At the r2SCAN meta-GGA level, hexagonal LiNbO$_{2}$ (lithium niobite) (No. 194) shows an atomic volume of 9.5 Å³/atom. Measurements on LiNbO2 (P63/mmc) find a volume of 9.66 Å³/atom (diffraction).

At the PET-OMat-S (machine-learned potential) level, Cu2InBSe4 (Ama2) shows an atomic volume of 21.1 Å³/atom.

According to HSE06 hybrid DFT, trigonal Al$_{3}$Cu$_{5}$Ir$_{4}$ (No. 156) has an atomic volume of 13.3 Å³/atom.

At the MACE-MPA-0 (machine-learned potential) level, Mn2NiPdAl4 (Pmmm) (+1.5% biaxial strain in the (001) plane) shows an atomic volume of 13.4 Å³/atom.

According to HSE06 hybrid DFT, monoclinic C$_{4}$SiTa$_{2}$Zr$_{4}$ (No. 12) has an atomic volume of 14.5 Å³/atom.

At the PET-OMat-S (machine-learned potential) level, triclinic BiS$_{3}$Sc (No. 2) (P$\bar{1}$ atomic arrangement with 75% mixed pairs) shows an atomic volume of 25.4 Å³/atom.

At the SevenNet-0 (machine-learned potential) level, Nb2Co2In (P4/mbm) (-1.5% uniaxial strain along [100]) shows an atomic volume of 15.4 Å³/atom.

At the r2SCAN meta-GGA level, orthorhombic Ag$_{2}$BaPd (No. 63) shows an atomic volume of 24.9 Å³/atom.